First-principles data

* CoFePaO6 in P4_2nm: r²SCAN+U magnetization M 0.67 μ_B/atom
* Sr2Ag3US6 in C2/m: DFT-r2SCAN magnetization M 0.00 μ_B/atom
* Zr5Fe2Au in I4/mcm: DFT-r2SCAN magnetization M 0.00 μ_B/atom
* Eu(NH3)2Br2 in C2/m: r²SCAN+rVV10 magnetization M 0.64 μ_B/atom
* Ta2CoAl3 in R-3m: DFT-r2SCAN magnetization M 0.00 μ_B/atom
* Y2Co17C in C2/m: DFT-r2SCAN magnetization M 1.43 μ_B/atom
* VNiAs in P-62m: DFT-r2SCAN magnetization M 0.00 μ_B/atom
* CsGdMnO3 in Cmcm: r²SCAN+U magnetization M 0.00 μ_B/atom
* Eu3Re2O10 in C2/m: DFT-r2SCAN magnetization M 1.27 μ_B/atom
* SrEu2Al2Ge4 in C2/m: DFT-r2SCAN magnetization M 1.56 μ_B/atom
* BaYMn2O5 in P4/nmm: r²SCAN+U magnetization M 0.00 μ_B/atom; vs lab value: saturation moment per atom 0.1056 μB (powder, magnetization)
* CaAc2NpO6 in P2_1/c: r²SCAN+U magnetization M 0.30 μ_B/atom